According to DFT-PBE, c-HfO2 has a transverse speed of sound in a polycrystal of 3.249 km/s and an elastic Debye temperature of 487.9 K. Measurements on HfO2 (P21/c) find a Debye temperature of 484 K (polycrystal, from elastic constants, from sonic-resonance elastic moduli).

At the DFT-PBEsol level, NaLi3H4 (Pmmm) shows a transverse speed of sound in a polycrystal of 5.783 km/s and an elastic Debye temperature of 889.6 K.

According to DFT-PBEsol, tetragonal CsCr2P2 (I4/mmm, tetragonal) has a transverse speed of sound in a polycrystal of 2.373 km/s and an elastic Debye temperature of 278.5 K.

According to DFT-PBEsol, ZnTe (P6422) has a transverse speed of sound in a polycrystal of 2.134 km/s and an elastic Debye temperature of 242.2 K. Experimentally, ZnTe (phase not stated) has a Debye temperature of 220 K (calorimetric, T to 0 limit, from fit to heat capacity data).

At the DFT (LDA) level, trigonal Al3PAsSb (P3m1, trigonal) shows a transverse speed of sound in a polycrystal of 3.313 km/s and an elastic Debye temperature of 383.3 K.

According to SevenNet-0 (machine-learned potential), orthorhombic ordered CdS0.5Te0.25Se0.25 (Amm2, orthorhombic) has a transverse speed of sound in a polycrystal of 1.579 km/s and an elastic Debye temperature of 171.4 K.

At the GFN1-xTB (tight binding) level, orthorhombic ordered Si0.5Ge0.5 (Imm2, orthorhombic) shows a transverse speed of sound in a polycrystal of 3.291 km/s and an elastic Debye temperature of 383.5 K.

According to DFT-PBE, In2ScAlN4 (Cm) has a transverse speed of sound in a polycrystal of 3.377 km/s and an elastic Debye temperature of 464.3 K.